Simulation summary

When Zn substituting for Ag (site 2 of 2) in MgAg2GeSe4 (space group I-4) (1 in 8) is calculated with GGA-PBEsol (remark: doubtful), the calculated largest spacing between adjacent energy levels near the Fermi level is 0.294 eV.

We ran HSE06 on 6H-ZnS (space group P63mc) and found that its calculated largest spacing between adjacent energy levels near the Fermi level is 3.302 eV and its calculated energy gap between occupied and unoccupied states is 3.302 eV. In experiments on ZnS (P63mc), the band gap is 3.84 eV (6H).

We ran r2SCAN+D3(BJ) on zirconium on the niobium site (site 2 of 2) in triclinic NbS3 (Zr doping level: 12.5%) and found that its calculated largest spacing between adjacent energy levels near the Fermi level is 0.228 eV and its calculated energy gap between occupied and unoccupied states is 0.000 eV. In experiments on undoped NbS3 (P-1), the band gap is 1.0 eV (photoconduction edge).

When arsenic on the selenium site (site 3 of 7) in In2Ga6Se7S (space group P3m1, no. 156) (on 1 of 21 sublattice sites) is calculated with DD-PBE0, the calculated largest spacing between adjacent energy levels near the Fermi level is 0.701 eV, the calculated energy gap between occupied and unoccupied states is 0.160 eV and the highest spin moment of any atom is 0.220 μB.

When a neutral missing magnesium atom (site 3 of 4) in magnesium zinc oxide (Mg7ZnO8) (space group Pmmm, no. 47) (supercell size: 32 atoms) is calculated with HSE06 (remark: doubtful: the moment doesn't fit the electron count, so bands are partly filled on this k-mesh), the calculated largest spacing between adjacent energy levels near the Fermi level is 5.313 eV, the calculated energy gap between occupied and unoccupied states is 0.000 eV, the total spin moment per cell is 1 μB and the highest spin moment of any atom is 0.112 μB.

We ran HSE06 on gold on the yttrium site in Y2C3N6 (space group P-1, no. 2) (on 1 of 6 sublattice sites) and found that its calculated largest spacing between adjacent energy levels near the Fermi level is 2.036 eV and its calculated energy gap between occupied and unoccupied states is 1.116 eV.

We ran rVV10 on bromine on the selenium site (site 2 of 2) in InGa5Se2S4 (space group Cm, no. 8) (on 1 of 6 sublattice sites) and found that its calculated largest spacing between adjacent energy levels near the Fermi level is 0.413 eV and its calculated energy gap between occupied and unoccupied states is 0.000 eV.

When aluminum on the gallium site (site 4 of 7) in InGa7P6As2 (space group Cm, no. 8) (Al doping level: 7.14%) is calculated with r²SCAN, the calculated largest spacing between adjacent energy levels near the Fermi level is 1.560 eV and the calculated energy gap between occupied and unoccupied states is 1.560 eV.

When gold on the magnesium site in chalcopyrite MgGeAs2 (on 1 of 8 sublattice sites) is calculated with HSE06, the calculated largest spacing between adjacent energy levels near the Fermi level is 0.985 eV and the calculated energy gap between occupied and unoccupied states is 0.000 eV.

When YCrO4F (space group C2/m, no. 12) is calculated with GAM, the calculated largest spacing between adjacent energy levels near the Fermi level is 2.382 eV and the calculated energy gap between occupied and unoccupied states is 2.382 eV.

We ran r2SCAN0 on monoclinic WO3 (space group P21/c, no. 14) and found that its calculated largest spacing between adjacent energy levels near the Fermi level is 3.680 eV and its calculated energy gap between occupied and unoccupied states is 3.680 eV. In the lab, it shows a band gap of 2.7 eV (indirect).

When Br substituting for Cl in RhTe6Cl3 (space group R-3c) (1 in 12) is calculated with DD-RSH-CAM, the calculated largest spacing between adjacent energy levels near the Fermi level is 1.839 eV and the calculated energy gap between occupied and unoccupied states is 1.839 eV.

When sulfur on the tellurium site (next to 3 Sb) in a sheet of ScSbSe2Te (on 1 of 6 sublattice sites) is calculated with vdW-DF3-opt2, the calculated largest spacing between adjacent energy levels near the Fermi level is 0.874 eV and the calculated energy gap between occupied and unoccupied states is 0.874 eV.

We ran optB88-vdW on barium tin oxide (BaSnO3) (space group Imma, no. 74) and found that its calculated largest spacing between adjacent energy levels near the Fermi level is 0.786 eV and its calculated energy gap between occupied and unoccupied states is 0.786 eV. Experiment gives BaSnO3 (cubic perovskite, Pm-3m) a band gap of 3.0 eV (indirect, approximate).

We ran r²SCAN on indium aluminum phosphide (InAlP2) (space group Cm, no. 8) and found that its calculated largest spacing between adjacent energy levels near the Fermi level is 1.856 eV and its calculated energy gap between occupied and unoccupied states is 1.856 eV. When Al0.5In0.5P (alloy, F-43m) is measured, the smallest direct gap is 2.69 eV (film, 5 K).

When sodium plutonium oxide (Na5PuO6) (space group C2/m, no. 12) is calculated with DD-r2SCANH, the calculated largest spacing between adjacent energy levels near the Fermi level is 4.882 eV, the calculated energy gap between occupied and unoccupied states is 4.882 eV and the highest spin moment of any atom is 1.599 μB.

When cadmium zinc telluride (Cd3Zn4Te7) (space group P1, no. 1) is calculated with AK13, the calculated largest spacing between adjacent energy levels near the Fermi level is 1.993 eV and the calculated energy gap between occupied and unoccupied states is 1.993 eV.

We ran GFN1-xTB (tight binding) on silicon on the boron site (4-fold site) in B2NP (space group Pmn21, no. 31) (on 1 of 32 sublattice sites) and found that its calculated largest spacing between adjacent energy levels near the Fermi level is 0.720 eV and its calculated energy gap between occupied and unoccupied states is 0.000 eV.

When a neutral Zr-on-Bi antisite (site 2 of 2) in CaBi2ZrO6 (space group R3) (30-atom cell) is calculated with r2SCAN+rVV10 (remark: doubtful), the calculated largest spacing between adjacent energy levels near the Fermi level is 1.486 eV.

We ran HSE06 on a neutral missing cadmium atom (next to 6 O) in Cd5B3O9F (space group Cm, no. 8) (supercell size: 36 atoms) and found that its calculated largest spacing between adjacent energy levels near the Fermi level is 3.007 eV, its calculated energy gap between occupied and unoccupied states is 0.000 eV, its total spin moment per cell is 2 μB and its highest spin moment of any atom is 0.238 μB.

When phosphorus on the oxygen site (next to 1 Nb and 2 Sc) in wolframite-type ScNbO4 (space group P2/c, no. 13) (on 1 of 16 sublattice sites) is calculated with B3PW91 (remark: doubtful), the calculated largest spacing between adjacent energy levels near the Fermi level is 1.688 eV. When undoped ScNbO4 (monoclinic wolframite-type, P2/c) is measured, the band gap is 4.8 eV (powder, UV-vis diffuse reflectance).

We ran HSE06 on a neutral missing bismuth atom in BiSO (space group I4/mmm, no. 139) (supercell size: 30 atoms) (remark: doubtful) and found that its calculated largest spacing between adjacent energy levels near the Fermi level is 0.806 eV, its total spin moment per cell is 3 μB and its highest spin moment of any atom is 0.220 μB.

When bismuth on the antimony site in CuSbS (space group Pnma, no. 62) (on 1 of 8 sublattice sites) is calculated with HSE06, the calculated largest spacing between adjacent energy levels near the Fermi level is 0.691 eV and the calculated energy gap between occupied and unoccupied states is 0.691 eV.

We ran HSE06 on a neutral N-on-P antisite (next to 4 Ga) in Ga3Al2N2P3 (space group I-4m2) (50-atom cell) and found that its calculated largest spacing between adjacent energy levels near the Fermi level is 0.816 eV and its calculated energy gap between occupied and unoccupied states is 0.816 eV.